compound, space group, method, result, experiment
NiSr2SiO5, P4/mmm, DFT-r2SCAN, volume 11.1 Å³ per atom, -
ZnCN2, I-42d, DFT-HSE06, computed band gap 4.90 eV, band gap 4.32 eV (indirect gap)